First-principles data

With optB88-vdW, we obtain for MgCN2 (#166) a theoretical E_g of 3.74 eV.
Calculations on AlBiScLaO6 (#146) (-3.6% uniaxial deformation along [1-100]) with GW (G₀W₀@PBE) yield a theoretical E_g of 3.63 eV.
Calculations on Mo3ReS8 (P-6m2) (at 1.5 GPa) with PBE+D3(BJ) yield an a-axis length of 3.129 angstrom, a c lattice constant of 23.59 angstrom, a calculated density of 6.065 g/cc, a mean nearest-neighbour distance of 2.394 angstrom, a shortest Re–neighbor distance in the first coordination shell of 2.393 angstrom and a maximum distance from Re to its first-shell neighbors of 2.393 angstrom.
With r²SCAN, we obtain for a nanosheet of MoTaSe3Te (remark: doubtful) a vacuum work function of 5.55 eV.
Calculations on ZnHgMg2O4 (#123) with DFT-LDA (remark: doubtful: it includes the strain energy of another functional's geometry) yield an E_f of -1.82 eV atom⁻¹.
With vdW-DF-cx, we obtain for ZrSe2 (#164) a volume per atom of 24.6 A^3/atom.
With Stillinger-Weber (force field), we obtain for 2H-ZnS (-0.8% (0001) biaxial strain) a volume per atom of 19.6 A^3/atom. When unstrained ZnS (P63mc) is measured, the volume is 19.81 Å³/atom (diffraction).
Calculations on Sr2NbSnO6 (P4/mmm) with CHGNet 0.3.0 (machine-learned potential) yield a second-order elastic constant C44 of 42.05 GPa, a ν_VRH of 0.331, a speed of sound (longitudinal, polycrystalline) of 6.288 km s⁻¹, a transverse elastic wave velocity in the polycrystal of 3.164 km s⁻¹ and an elastic-constant Debye temperature T_D of 440.4 K.
With PET-OMat-S (machine-learned potential), we obtain for Ge3Si3N8 (#146) a volume per atom of 10.7 A^3/atom.
With GGA-PBE, we obtain for rock-salt HfN (#225) (remark: without LO-TO splitting) a highest optical phonon frequency at Γ of 480 cm-1.
Calculations on GeBi2Se2Te2 (R-3m) with WC yield a density of states within about 0.2 eV of the Fermi energy of 0.410 states/eV per atom.
With GFN1-xTB (tight binding), we obtain for GeSi2N4 (#9) (+1.6% uniaxial deformation along [100]) a theoretical lowest direct bandgap of 3.632 eV.
With GGA-PBEsol, we obtain for SbBP2 (#160) (at a pressure of 4.5 GPa) a density of states at the Fermi level of 0.244 states/eV per atom and an average band velocity magnitude at E_F of 12.95 10⁵ m/s.
Calculations on Pd9Gd2Ge3 (#15) with PBE+U yield an a-axis length of 13.54 angstrom, a b lattice parameter of 7.797 angstrom, a c lattice constant of 10.14 angstrom and a cell angle beta (conventional cell) of 116.3 degrees.
With GGA-PBEsol, we obtain for TiBi2MgO6 (#148) an a-axis length of 5.636 angstrom, a c lattice constant of 13.33 angstrom, a calculated density of 7.965 g/cc, a mean nearest-neighbour distance of 2.057 angstrom, a shortest Ti–neighbor distance in the first coordination shell of 1.963 angstrom and a maximum distance from Ti to its first-shell neighbors of 1.963 angstrom.
Calculations on NbTaLi2O6 (#148) with DFT-LDA yield a CBM effective mass of 0.61 m_e.
Calculations on Ga8TeSe7 (P3m1) (+1.5% uniaxial strain along [11-20]) with PBE+D3(BJ) yield a theoretical E_g of 0.43 eV.
With PBE+D4, we obtain for BiLaBa (#139) an E_f of -0.73 eV atom⁻¹.
Calculations on ReMoTe4 (#12) with GGA-PBEsol yield a theoretical E_g of 0.00 eV.
Calculations on a nanosheet of WS2 (keeping the WSe2 lattice) with Stillinger-Weber (force field) yield a lowest optical-branch frequency at the BZ center (negative for an imaginary mode) of 274.5 cm-1.
With MACE-MPA-0 (machine-learned potential), we obtain for SnGe (#186) (-1.2% uniaxial deformation along [0001]) a lowest optical-branch frequency at the BZ center (negative for an imaginary mode) of 49.16 cm-1.
Calculations on ScAl3O6 (R3) with TPSS (remark: doubtful: it includes the strain energy of another functional's geometry) yield an E_f of -3.21 eV atom⁻¹.
With HSE06@PBE, we obtain for Cd2ZnSe3 (P3m1) (-0.75% biaxial strain in the (11-20) plane) a theoretical E_g of 1.53 eV. In the lab, unstrained Cd2ZnSe3 (alloy, P63mc) shows a band gap of 1.99 eV (295 K, photoluminescence).
With GGA-PBEsol, we obtain for InFe2Sb (#187) a volume per atom of 17.4 A^3/atom.